First-principles data

MgNi5P2 (space group Immm, orthorhombic), (010) surface, 6.4 Å film | r2SCAN | work function: 4.20 eV
MgC2 (space group P42/mnm), (110) surface, 11.1 Å film | PBEsol | surface energy: 0.80 J/m²
Pd20Te7 (space group R-3, rhombohedral), N_Te (12-fold site), 1 in 7 | PBEsol | substitution energy: 4.38 eV
FeCoPt2 (space group I4/mmm, tetragonal), neutral B_i, 32-atom cell | r2SCAN | density of states within about 0.4 eV of the Fermi level: 0.471 states/eV per atom | spin polarisation near the Fermi level: -40.94 % | net spin moment of the cell: 46.82 μB | largest spin moment on one atom: 3.376 μB
WTi5C4Si2 (space group P3m1, trigonal), neutral Va_Si (next to 3 Ti and 3 W), 48-atom cell, from the pure elements | PET-OMat-S (machine-learned potential) | formation energy: 1.56 eV
Cu2InAlTe4 (space group I-42m), (100) surface, 12.2 Å film | HISS | ionization potential: 5.21 eV
ordered HgSe0.5S0.5 (space group Cm, monoclinic) | r2SCAN | shear modulus (Hill average): 13.46 GPa | Young's modulus (Hill average): 37.22 GPa | highest zone-centre vibration of the computed cell: 255.8 cm⁻¹ | energy of mixing from HgSe and HgS in the P63mc structure: 5.242 meV/atom | Poisson's ratio (Hill average): 0.382 | longitudinal speed of sound in a polycrystal: 3.039 km/s
Fr2NiH3F (space group Fmm2, orthorhombic) | r2SCAN | energy of mixing from Fr2NiH4 and Fr2NiF4 in the I4/mmm structure: -17.70 meV/atom
ferroelectric LiNbO3 (space group R3c) | HSE06 | calculated widest gap near the Fermi level: 5.026 eV | calculated gap between filled and empty levels: 5.026 eV [experiment: band gap 4.0 eV (approximate)]
Rh2PtIn (space group P4/mmm, tetragonal) | HSE06 | density of states within about 0.4 eV of the Fermi level: 0.547 states/eV per atom
Si5C7 (space group Pmm2, orthorhombic), Bi_Si (site 4 of 5), 1 in 20 | HSE06 (remark: doubtful: it includes the strain energy of another functional's geometry) | substitution energy: 7.39 eV
Ti6Ir7Al16 (space group Fm-3m, cubic), Pd_Ir (site 1 of 2), 1 in 7 | PET-OMat-S (machine-learned potential) | substitution energy: 0.33 eV
CdI2-type VBr2 (space group P-3m1, trigonal), sheet, 4 layers | rVV10 (remark: not the ground state) | electron affinity: 3.53 eV
SrIrGaO6 (space group P312, trigonal), Pb_Ga, 1 in 6 | r2SCAN+SOC | density of states within about 0.4 eV of the Fermi level: 0.525 states/eV per atom
In7GaAs5Sb3 (space group R3m, rhombohedral), neutral Va_Sb (site 1 of 3), 48-atom cell, from the pure elements | r2SCAN+D4 (remark: doubtful: it includes the strain energy of another functional's geometry) | formation energy: 2.11 eV
fergusonite LaNbO4 (space group C2/c, monoclinic), Cd_Nb, 1 in 4 | HSE06 | calculated widest gap near the Fermi level: 2.644 eV | calculated gap between filled and empty levels: 0.297 eV | net spin moment of the cell: 3 μB | largest spin moment on one atom: 0.659 μB [experiment: LaNbO4 (C2/c): optical gap 4.35 eV (from a fit that allows for excitons, at an unstated temperature, by diffuse reflectance, on a powder)]
CoB2SnO6 (space group R-3, rhombohedral), Bi_Sn, 1 in 4 | r2SCAN | substitution energy: 2.40 eV
CaNi4O8 (space group R-3m) | r2SCAN0 | calculated widest gap near the Fermi level: 2.695 eV | calculated gap between filled and empty levels: 2.695 eV | largest spin moment on one atom: 1.764 μB
Rh2AgSe4 (space group I41/amd) | PBEsol | density of states within about 0.4 eV of the Fermi level: 0.484 states/eV per atom
K2MoO3S (space group P-1, triclinic), P_S, 1 in 4 | PBEsol (remark: doubtful: it relaxed to a cell whose proportions differ from the given one's by over 8%) | net spin moment of the cell: 1 μB | largest spin moment on one atom: 0.351 μB
Ni6BSn2 (space group Fm-3m), neutral B-on-Ni antisite, 36-atom cell, from the pure elements | HSE06 (remark: doubtful: it includes the strain energy of another functional's geometry) | formation energy: 1.34 eV
Ga3Al2As3PSb (space group C2) | evGW0@PBEsol | calculated band gap: 1.45 eV
Ti3Cr2N5 (space group Immm, orthorhombic), (001) surface, 14.6 Å film | MS-PBEl | net magnetic moment: 0.46 μB per atom
Al13Ge2P10Sb5 (space group P1, triclinic), middle pair | HSE06 (remark: doubtful: it includes the strain energy of another functional's geometry) | interaction energy of the pair (negative for attraction): -0.256 eV